DFT results

tetragonal HfZrO4 (hafnium zirconate) [P-4m2], +1.6% uniaxial deformation along [110]; PBE; volume 11.5 Å³/atom
orthorhombic Hf2N5Ti2Zr [Imm2]; PBE; volume 11.0 Å³/atom
trigonal Si2C (disilicon carbide) [P3m1]; MEAM (force field); volume 12.7 Å³/atom
4H-zinc monosulfide, (0001) biaxial strain, ε = -0.75%; Stillinger-Weber (force field); volume 19.6 Å³/atom; vs experiment: unstrained ZnS (4-layer polytype, P63mc): volume 19.81 Å³/atom (diffraction)
SrCaPbTiO6 [I-4], -2.25% biaxial strain in the (001) plane; PBEsol; volume 12.4 Å³/atom
monoclinic GeN4Si2 [P2_1/m], (100) biaxial strain, ε = +0.5%; PBE; volume 11.3 Å³/atom
hexagonal BeF4NaRb [P6_3]; r2SCAN; volume 16.2 Å³/atom
caesium silver bismuth chloride double perovskite [Fm-3m]; PBE; volume 32.8 Å³/atom; vs experiment: volume 31.43 Å³/atom (293 K, diffraction)
rhombohedral Li2NbO6Sb [R-3]; PBEsol; volume 10.5 Å³/atom
trigonal AgCoCu [P3m1]; PBE; volume 13.8 Å³/atom
rhombohedral CHf2N4Zr3 [R-3m]; PBEsol; volume 11.8 Å³/atom
hexagonal GaMnNd3S7 [P6_3]; PBE; volume 22.3 Å³/atom
monoclinic Bi2Ge2Te5 [Cm]; PBEsol; volume 31.3 Å³/atom
trigonal PbSSeZn [P3m1]; PBE; volume 29.0 Å³/atom
MnPtGa [P63/mmc], +0.5% uniaxial strain along [1-100]; PBEsol; volume 14.2 Å³/atom; vs experiment: unstrained MnPtGa (P63/mmc): volume 15.08 Å³/atom (diffraction)
PdAuAgBi [R-3m]; r2SCAN; volume 19.3 Å³/atom